[GGA-PBE] rhombohedral Ge3N8Zr3 [#146]: computed band gap = 1.17 eV
[GGA-PBEsol] hexagonal Si2Ta, +3% [1-100] uniaxial strain, lateral dimensions fixed: computed band gap = 0.00 eV; vs expt.: unstrained Si2Ta (P6222): band gap 0 eV (a metal, no gap)
[HSE06@PBE] orthorhombic CaCl2 [#58]: computed band gap = 7.22 eV; vs expt.: band gap 10.5 eV (single crystal, XPS and quantum yield)
[SCAN] trigonal Si3Sn [#164] (remark: doubtful: so small a gap may close between the k-points): computed band gap = 0.10 eV
[r²SCAN+rVV10] monoclinic HfI2P2Sn [#6], (100) biaxial strain, ε = -3%: computed band gap = 0.00 eV
[HSE06@PBE] monoclinic Mo4S5Te3 [#6], +3% [010] uniaxial strain, lateral dimensions fixed: computed band gap = 0.66 eV
[r²SCAN0+D4] trigonal S2SeZn3 [#156]: computed band gap = 3.44 eV
[HSE06@PBE] tetragonal CdO3Zn2 [#119]: computed band gap = 1.65 eV
[AM05] rhombohedral PbSe2Zn [#166]: computed band gap = 0.00 eV
[LDA] trigonal As2B3N6Sc [#156], constrained to the As2AlB3N6 lattice: computed band gap = 0.00 eV
[PBE+D3(BJ)] SbSCl [Pnma]: computed band gap = 1.55 eV
[rVV10] Na3As-type Na3P: computed band gap = 0.38 eV
[HSE] Hf5Se6Te4 [P3m1]: computed band gap = 0.00 eV
[GGA-PBEsol] Sn2HfSiO8 [Cmm2]: computed band gap = 1.98 eV
[PBE0@PBE] monoclinic CCl2P2Sr2 [#12]: computed band gap = 2.94 eV
[GW (G0W0 from PBE)] HgClI [P-4m2]: computed band gap = 1.51 eV
[LDA] rhombohedral F4NaSb [#166]: computed band gap = 3.66 eV
[RPBE] rhombohedral C2ScV [#166], +2.4% biaxial (10-10) strain at constant perpendicular cell length: computed band gap = 0.00 eV
[r²SCAN] monoclinic AlAs5Ga2In2 [#8], uniaxial strain ∥ [001]: +0.5%: computed band gap = 0.66 eV
[WC] hexagonal AlAs [#186], constrained to the AlP lattice: computed band gap = 1.56 eV; vs expt.: unstrained AlAs (F-43m): band gap 2.17 eV (300 K)
[HSE06@PBE] FeSi-type RuSi [#198] (remark: doubtful: the step to a band edge, which was taken from another method's bands, may not hold here): computed band gap = 0.50 eV; vs expt.: band gap 0.26 eV (electrical transport)
[HSE] cubic Al3N4Sb [#215]: computed band gap = 0.00 eV
[r²SCAN] monoclinic In6TiW [#12]: computed band gap = 0.00 eV
[LDA] monoclinic Mo3N4Zr [#12]: computed band gap = 0.00 eV